Simulation summary

non-SCC DFTB (tight binding) run on silica (space group C2), uniaxial strain ε = -1% along [010] finished: cell volume per atom = 16.1 Å³ per atom; vs observed: unstrained SiO2 (P3221): volume = 12.57 Å³/atom (diffraction)
rigid-ion Morse (force field) run on ordered Sn₀.₅Ge₀.₅O₂ (space group I4̄m2), uniaxial strain ε = +2.4% along [001] finished: cell volume per atom = 11.8 Å³ per atom
PET-OMat-S (machine-learned potential) run on TiZrSr₂O₆ (space group Fm3̄m), uniaxial strain ε = +1% along [111] finished: cell volume per atom = 13.4 Å³ per atom
DFT (LDA) run on rock-salt scandium nitride (space group Fm3̄m) finished: cell volume per atom = 10.8 Å³ per atom; vs observed: volume = 10.94 Å³/atom (diffraction)
PET-OMat-S (machine-learned potential) run on CaMgSc4Se8 (space group F-43m) finished: cell volume per atom = 26.6 Å³ per atom
GFN1-xTB (tight binding) run on ordered Ge₀.₈Si₀.₂ (space group I4̄m2) finished: cell volume per atom = 23.9 Å³ per atom
MACE-MPA-0 (machine-learned potential) run on ordered Cd₀.₈Hg₀.₂Te (space group I4̄) finished: cell volume per atom = 36.8 Å³ per atom
MACE-MPA-0+D3(BJ) (machine-learned potential) run on cadmium chloride (space group R3̄m) finished: cell volume per atom = 24.7 Å³ per atom; vs observed: volume = 24.94 Å³/atom (diffraction)
DFT-r2SCAN run on half-Heusler TiPtGe (space group F-43m), +1% biaxial strain in the (111) plane finished: cell volume per atom = 17.7 Å³ per atom
PET-MAD-S 1.6 (machine-learned potential) run on NbHf₃O₈ (space group P4̄m2) finished: cell volume per atom = 10.9 Å³ per atom
DFT-PBEsol run on MoCrCSi (space group R3m) finished: cell volume per atom = 11.5 Å³ per atom
DFT-PBEsol run on SnSiO4 (space group Cmmm), -0.75% biaxial strain in the (010) plane finished: cell volume per atom = 9.8 Å³ per atom